Calculated properties

PBEsol predicts that palladium metaarsenate (PdAs$_2$O$_6$) (#162) (remark: doubtful: two programs disagree under PBEsol) has an E$_f$ of -0.93 eV/atom.

r²SCAN gives the (100) surface of CaNiPN (P4/nmm) (10.9 Å film) a workfunction of 3.27 eV.

r²SCAN gives a neutral arsenic monovacancy (site 1 of 2) in ordered NbAs$_{0.25}$P$_{0.75}$ (#25) (32-atom host supercell, chemical potentials taken from the elemental phases) (remark: doubtful) a formation energy of 3.81 eV.

PBEsol predicts that a (0001) slab of cadmium oxide (CdO) (#194) (d$_{slab}$ = 9.5 Å) has a computed lowest direct bandgap of 0.352 eV. Experimentally, CdO (Fm-3m) has a smallest direct gap of 2.26 eV (polycrystal, optical, degenerate n-type, annealed at 900 C, Burstein-shifted, photocurrent spectroscopy).

PBEsol predicts that Ru$_2$WTi$_3$ (#123) has a C$_{33}$ of 374.3 GPa, a C$_{44}$ of 95.22 GPa, a Hill-averaged Poisson ratio of 0.305, a speed of sound (longitudinal, polycrystalline) of 5.978 km/s, a transverse acoustic velocity v$_T$ in polycrystalline form of 3.166 km/s and a Debye temperature from elastic wave velocities of 431.1 K.

HSE06 gives neutral interstitial lithium in BiCd$_2$AsO$_6$ (#36) (40-atom host supercell, chemical potentials taken from the elemental phases) (remark: doubtful: it includes the strain energy of another functional's geometry) a formation energy of -0.09 eV.

sX-LDA predicts that neutral antisite magnesium on the indium sublattice in In$_2$Mg$_3$Ca$_3$ (#189) (24-atom simulation cell) has a density of electronic states g(E) within roughly 0.4 eV on either side of the Fermi level of 0.586 states/eV per atom.

PBEsol gives ordered Cs$_{0.875}$Na$_{0.125}$Te (#8) a crystal density of 4.920 g cm⁻³, an average nearest-neighbor distance of 3.221 Å, a lattice parameter a of 12.21 Å, a b-axis lattice constant of 9.953 Å, a c-axis lattice parameter of 10.97 Å and a lattice angle β of the conventional cell of 92.34 °.

HSE06 predicts that a slab cut parallel to the (001) plane of Bi$_3$In$_2$Ca$_2$ (~10 Å slab cut parallel to {0001} of the hexagonal parent structure, with Tl occupying the outermost In sites) has a computed VBM–CBM gap of 0.00 eV.

SCAN+rVV10 gives NbBiBa$_2$O$_6$ (#146) a computed max. energy gap near E$_F$ of 3.183 eV and a computed gap between the highest occupied and lowest unoccupied levels of 3.183 eV. As measured, NbBiBa2O6 (double perovskite, R-3) has a band gap of 2.8 eV (film, 300 K, UV-vis-NIR absorption).

LDA gives a freestanding sheet of chromium silicon telluride (CrSiTe$_3$) (#148) (1-layer slab) a VBM depth below vacuum of 5.21 eV.

r2SCAN+D3(BJ) gives neutral interstitial hydrogen in Ga$_2$AgSc$_2$ (#127) (30-atom simulation cell) a density of electronic states g(E) within roughly 0.4 eV on either side of the Fermi level of 0.531 states/eV per atom.

sX-LDA gives a freestanding sheet of ZnTeMoO$_6$ (#18) (1-layer slab) an electron affinity χ of 4.98 eV.

PBEsol gives the (110) surface of MgZr3Pt2PdAl2 (Amm2) (3.5 Å film) (remark: doubtful: the gap is so narrow that the bands may be crossed or inverted) a computed lowest direct bandgap of 0.116 eV.

HISS+SOC gives the ZnAuLaCa(110) surface (#216) (d$_{slab}$ = 7.7 Å) a workfunction of 2.95 eV.

SOGGA11 predicts that gallium substituting for silicon (site 3 of 8) in 24R-silicon carbide (12.5% Ga doping) (remark: doubtful) has a net spin magnetic moment per cell of 0.153 μ_B and a largest on-site spin moment of 0.066 μ_B.

AM05 predicts that a neutral Si-on-Ta antisite in ZrTiTa2Si8 (Amm2) (36-atom cell, from the pure elements) (remark: doubtful: it includes the strain energy of another functional's geometry) has a formation energy of 2.69 eV.

MACE-MPA-0 (machine-learned potential) predicts that hafnium substituting for tungsten (site 1 of 2) in Co$_{12}$W$_2$TaTi (#38) (site fraction 1/4) has a substitutional energy of -0.75 eV.

SevenNet-l3i5 (machine-learned potential) gives a (010) slab of dicopper tin trisulfide (Cu$_2$SnS$_3$) (#44) (d$_{slab}$ = 17.1 Å) a γ$_{surf}$ of 0.22 J/m^2.

LDA gives the CoIrGe$_2$(110) surface (#225) (d$_{slab}$ = 4.2 Å) a density of electronic states g(E) within roughly 0.2 eV on either side of the Fermi level of 0.802 states/eV per atom and a largest on-site spin moment of 0.001 μ_B.

r²SCAN gives iridium substituting for cobalt in CsCl-type CoSc (site fraction 1/16) (remark: doubtful) a net spin magnetic moment per cell of 3.978 μ_B.

PBEsol gives a neutral Mn vacancy in a sheet of Mg2MnI6 (36-atom cell) a net spin magnetic moment per cell of 13 μ_B and a largest on-site spin moment of 4.112 μ_B.

r2SCAN+SOC predicts that the (11-20) surface of BaRh2Zn (R-3m) (6.6 Å film) has a computed VBM–CBM gap of 0.00 eV.

r²SCAN gives the Sn$_3$CdSe$_4$(10$\bar{1}$0) surface (#166) (d$_{slab}$ = 3.6 Å) an electron affinity χ of 4.35 eV.

r2SCAN+D3(BJ) gives a sheet of InSbO3 (R-3) (1 layer) a computed VBM–CBM gap of 3.77 eV.

r2SCAN+rVV10 predicts that a neutral selenium monovacancy (site 2 of 2) in ZnCd$_2$S$_2$Se (#8) (24-atom host supercell, chemical potentials taken from the elemental phases) (remark: doubtful: it includes the strain energy of another functional's geometry) has a formation energy of 2.81 eV.

HSEsol predicts that a (001) film of Ba4PtP (about 10 Å thick (on the ordered crystal's own axes), with Rh for the outermost Pt) has a workfunction of 2.31 eV.

r²SCAN gives ordered Sr$_{0.5}$Ca$_{2.5}$Sn$_5$ (#38) a transverse acoustic velocity v$_T$ in polycrystalline form of 1.937 km/s and a Debye temperature from elastic wave velocities of 209.2 K.

SOGGA gives a neutral sulfur monovacancy in UAsS (#139) (30-atom simulation cell) (remark: doubtful) a net spin magnetic moment per cell of 21.34 μ_B.

LDA gives a neutral tellurium monovacancy (site 3 of 5) in Pd$_4$HfTe$_5$Se$_5$ (#156) (45-atom host supercell, chemical potentials taken from the elemental phases) (remark: doubtful: it includes the strain energy of another functional's geometry) a formation energy of 1.49 eV.

PBEsol gives the (110) surface of WIr2Al (P4/mmm) (4.0 Å film) a workfunction of 4.92 eV.

OFR2 gives neutral antisite cobalt on the tantalum sublattice in Co$_7$Ta (#225) (supercell size: 32 atoms, chemical potential limit: Ta-rich) (remark: doubtful: it includes the strain energy of another functional's geometry) a formation energy of 0.61 eV.